Calculated properties

| compound | symmetry | case | functional | remark | result | measured |
|---|---|---|---|---|---|---|
| Li₂HfN₂ | P3̄m1, No. 164 | (0001) face | PET-MAD | - | adsorption energy of whole H2O by a learned potential, which relaxed the structures -0.46 eV | - |
| spinel nickel germanate | - | - | r2SCAN+U+rVV10 (on a learned potential's structures, which DFT didn't relax again where its forces were small, with any size correction from that potential's own relaxations) | here with no correction for the supercell's size | migration barrier for O by vacancies along the easiest path 1.30 eV | - |
| Ti₆AuZn | Fm3̄m, No. 225 | - | r2SCAN meta-GGA | - | volume 16.6 Å³/atom | - |
| Sm₃AgSiS₇ | P6₃, No. 173 | - | HSE06 hybrid DFT | 4f levels left out | computed least direct gap 2.82 eV | - |
| Cu4O(AsO4)2 | P21/c | - | r2SCAN meta-GGA | - | volume 11.7 Å³/atom | Cu4O(AsO4)2 (Pnma): volume 12.16 Å³/atom (diffraction) |
| ZnHf₃N₂ | P6₃/mmc, No. 194 | - | r2SCAN meta-GGA | - | density 12.29 g/cm³; energy above competing phases 104 meV/atom; cohesive energy 6.31 eV/atom; states at Fermi level 0.53 per eV per atom | - |
| Sr₅Rh₁₄B₁₀ | Fmmm, No. 69 | (011) face | r2SCAN meta-GGA | - | surface energy 1.78 J/m2 | - |
| Ti4MoIr3 | I4/mmm | (314) surface | r2SCAN meta-GGA | - | work function 3.89 eV | - |